Simulation summary

- trigonal TlIrTe2 in P-3m1, trigonal: HISS volume 27.5 Å³/atom
- monoclinic Bi2Te2O7 in C2/m, monoclinic: hybrid DFT (HSE06) volume 17.6 Å³/atom
- CuC2NH2Br in P-1: r2SCAN+D4 volume 13.4 Å³/atom; vs experiment: volume = 13.89 Å³/atom (120 K, diffraction)
- tetragonal TiNb2Ni3 in P4/mmm, tetragonal: DFT-PBEsol volume 13.5 Å³/atom
- rock-salt indium phosphide: revTPSS volume 20.6 Å³/atom; vs experiment: InP (F-43m): volume = 25.27 Å³/atom (diffraction)
- rhombohedral Na4SrAs2 in R-3m, rhombohedral: DFT (r2SCAN) volume 25.4 Å³/atom
- rhombohedral SnZnSe2 in R3m, rhombohedral, at 2 GPa: rVV10 volume 26.8 Å³/atom
- orthorhombic Hf2ZrTiO8 in Cmm2, orthorhombic: SevenNet-0 (machine-learned potential) volume 12.4 Å³/atom
- tetragonal LaRu2Ga2C in P4/mmm, tetragonal: hybrid DFT (HSE06) volume 16.0 Å³/atom
- trigonal Cd2ZnSeTe2 in P3m1, trigonal: DFT-PBEsol volume 30.0 Å³/atom
- orthorhombic In3Ga2AlSb6 in C222, orthorhombic: DFT-PBEsol volume 31.6 Å³/atom
- HgP2 in Pna21, -1.5% uniaxial strain along [001]: PET-OMat-S (machine-learned potential) volume 23.7 Å³/atom
- hexagonal Sr2Co6Al3Ga in P-6m2, hexagonal: DFT (r2SCAN) volume 16.4 Å³/atom
- orthorhombic BiSb3S4O4 in Amm2, orthorhombic: DFT (r2SCAN) volume 17.9 Å³/atom
- rhombohedral InGa3P3Sb in R3m, rhombohedral, -0.5% biaxial strain in the (0001) plane: DFT-PBEsol volume 23.3 Å³/atom
- AlIn3Sb4 in P-43m: DFT-PBEsol volume 33.1 Å³/atom
- orthorhombic CdMgSTe in Pmm2, orthorhombic: DFT (r2SCAN) volume 28.8 Å³/atom
- orthorhombic ZrTiSi in Fmmm, orthorhombic: PET-OMat-S (machine-learned potential) volume 17.5 Å³/atom
- rhombohedral Sb2Ga2Al3As7 in R3m, rhombohedral: PET-MAD-S 1.6 (machine-learned potential) volume 25.7 Å³/atom
- rhombohedral La2PSb in R-3m, rhombohedral: PET-MAD-S 1.6 (machine-learned potential) volume 31.0 Å³/atom
- tetragonal tricopper silicide in I4/mmm, tetragonal: DFT-PBEsol volume 11.5 Å³/atom
- orthorhombic Ca4TiSiO8 in Cmmm, orthorhombic: PBEsol+U volume 11.4 Å³/atom
- Zr6Ta3IrRh2 in Cmmm: r2SCAN+D3(BJ) volume 18.7 Å³/atom
- trigonal CaMn2As2 in P-3m1, trigonal: DFT (r2SCAN) (remark: not the ground state) volume 22.5 Å³/atom